brownmillerite Ca2FeGaO5: theory against experiment

Volume: calculated: HSE06 12.32 Å³/atom; r²SCAN+U 12.32 Å³/atom | lab: 12.31 Å³/atom (diffraction)